Calculated properties

Formula & Symmetry & Case & measured & Method & Remark & Result \\
\hline
1T-TaS2 & P-3m1 & +3.6% strain along [11-20], no Poisson relaxation & - & optB88-vdW & - & average DOS within approximately ±0.2 eV of the Fermi level 0.589 states/eV per atom; mean Fermi velocity ⟨vF⟩ 4.698 10⁵ m/s; strain energy per atom 12.93 meV per atom; uniaxial tensile stress (negative in compression) 5.461 GPa \\
LaZnGa & P4/nmm & - & - & optB88-vdW & - & average DOS within approximately ±0.2 eV of the Fermi level 0.749 states/eV per atom \\
PdIn2 & I4/mcm & under biaxial strain of -1.6% in the (100) plane & - & vdW-DF-cx & - & average DOS within approximately ±0.2 eV of the Fermi level 0.388 states/eV per atom \\
HfTaSi & Ima2 & - & - & r2SCAN & - & average DOS within approximately ±0.2 eV of the Fermi level 0.498 states/eV per atom; direction-averaged Drude plasma frequency 4.024 eV; product of resistivity and electron mean free path, averaged over directions 14.29 10⁻¹⁶ Ω m²; E − E(P4/nmm) 12.26 meV per atom \\
VReS3Te & P3m1 & at the lattice parameters of MoReS3Te & - & rVV10 & - & average DOS within approximately ±0.2 eV of the Fermi level 0.760 states/eV per atom; spin polarisation in the vicinity of the Fermi level -24.76 %; highest spin moment of any atom 0.637 Bohr magnetons \\
CdZnSn2Bi4 & I-4 & under 4.5 GPa pressure & - & PBEsol & - & average DOS within approximately ±0.2 eV of the Fermi level 0.086 states/eV per atom \\
YNiP & P63/mmc & - & - & PBEsol & - & average DOS within approximately ±0.2 eV of the Fermi level 0.491 states/eV per atom \\
Sr2PdGe & Amm2 & - & - & PBEsol & - & average DOS within approximately ±0.2 eV of the Fermi level 0.598 states/eV per atom; mean Fermi velocity ⟨vF⟩ 3.665 10⁵ m/s; VRH shear modulus G 15.59 GPa; modulus of elasticity (Hill average) 41.34 GPa; direction-averaged Drude plasma frequency 3.116 eV; product of resistivity and electron mean free path, averaged over directions 23.50 10⁻¹⁶ Ω m² \\
Sc2MnAuC & P4/mmm & under 6 GPa pressure & - & PBEsol+SOC & not the ground state & average DOS within approximately ±0.2 eV of the Fermi level 0.716 states/eV per atom; highest spin moment of any atom 2.338 Bohr magnetons; largest absolute orbital contribution to an atom's magnetic moment 0.037 Bohr magnetons \\
Ca2Rh3As & R-3m & under biaxial strain of +1% in the (0001) plane & - & PBEsol & - & average DOS within approximately ±0.2 eV of the Fermi level 0.531 states/eV per atom; strain energy per atom 2.403 meV per atom; half-trace of the in-plane stress tensor (compression negative) 2.161 GPa \\
VNiSi & C2/m & on the lattice of TaNiSi & - & LDA & - & average DOS within approximately ±0.2 eV of the Fermi level 0.844 states/eV per atom \\
TiAl5 & C2/m & at the lattice parameters of NiAl5 & - & WC & - & average DOS within approximately ±0.2 eV of the Fermi level 0.701 states/eV per atom \\
TiZr2Pt & Ama2 & on the lattice of TiNb2Pt & - & HISS & - & average DOS within approximately ±0.2 eV of the Fermi level 0.603 states/eV per atom \\
TaCr2 & Fd-3m & +2% uniaxial strain parallel to [111] & - & HSE06 & - & average DOS within approximately ±0.2 eV of the Fermi level 0.527 states/eV per atom; strain energy per atom 4.307 meV per atom; uniaxial tensile stress (negative in compression) 5.321 GPa \\
PtCu3 & Pm-3m & - & - & LDA & - & average DOS within approximately ±0.2 eV of the Fermi level 0.472 states/eV per atom; mean Fermi velocity ⟨vF⟩ 5.687 10⁵ m/s \\
NbO & Pm-3m & under biaxial strain of +3% in the (110) plane & - & HSE06 & - & average DOS within approximately ±0.2 eV of the Fermi level 0.241 states/eV per atom; strain energy per atom 34.72 meV per atom; half-trace of the in-plane stress tensor (compression negative) 14.37 GPa \\
1T-VS2 & P-3m1 & [11-20]–[0001] shear strain: +2.25% & - & rVV10 & - & average DOS within approximately ±0.2 eV of the Fermi level 0.571 states/eV per atom; mean Fermi velocity ⟨vF⟩ 3.074 10⁵ m/s; spin polarisation in the vicinity of the Fermi level 3.59 %; highest spin moment of any atom 0.566 Bohr magnetons; strain energy per atom 0.419 meV per atom; shear stress 0.340 GPa \\
ScHfRh2 & Fm-3m & - & - & PBEsol & - & average DOS within approximately ±0.2 eV of the Fermi level 0.759 states/eV per atom; mean Fermi velocity ⟨vF⟩ 4.667 10⁵ m/s \\
Au & Fm-3m & +3% uniaxial strain along [001], other dimensions held & unstrained Au (Fm-3m): plasma energy = 8.89 eV (Drude fit to optical data), plasma energy = 8.45 eV (Drude fit to optical data), plasma energy = 9 eV & r2SCAN+SOC & - & average DOS within approximately ±0.2 eV of the Fermi level 0.287 states/eV per atom; mean Fermi velocity ⟨vF⟩ 13.45 10⁵ m/s; direction-averaged Drude plasma frequency 8.790 eV; in-plane Drude plasma frequency 8.789 eV; intraband plasma frequency ωp (E ∥ c) 8.791 eV; product of resistivity and electron mean free path, averaged over directions 8.641 10⁻¹⁶ Ω m² \\
W3VC2N2 & R-3m & on the lattice of Ti3VC2N2 & - & MS-B86bl & - & average DOS within approximately ±0.2 eV of the Fermi level 0.558 states/eV per atom \\
Ru5Cu3 & P-6m2 & on the lattice of Ru5Pt3 & - & LDA & - & average DOS within approximately ±0.2 eV of the Fermi level 0.797 states/eV per atom \\
CaYPd4Zn2 & P-6m2 & - & - & TM & - & average DOS within approximately ±0.2 eV of the Fermi level 0.406 states/eV per atom \\
TaRh2 & Cmcm & -1.2% biaxial strain in the (010) plane & - & PBEsol & - & average DOS within approximately ±0.2 eV of the Fermi level 0.659 states/eV per atom; strain energy per atom 5.359 meV per atom; half-trace of the in-plane stress tensor (compression negative) -4.896 GPa \\
SrAu2Si2 & I4/mmm & - & - & r2SCAN & - & average DOS within approximately ±0.2 eV of the Fermi level 0.292 states/eV per atom; direction-averaged Drude plasma frequency 5.647 eV; in-plane Drude plasma frequency 5.379 eV; intraband plasma frequency ωp (E ∥ c) 6.147 eV; product of resistivity and electron mean free path, averaged over directions 14.40 10⁻¹⁶ Ω m²; in-plane ρ0 × λ (⊥ c) 15.85 10⁻¹⁶ Ω m² \\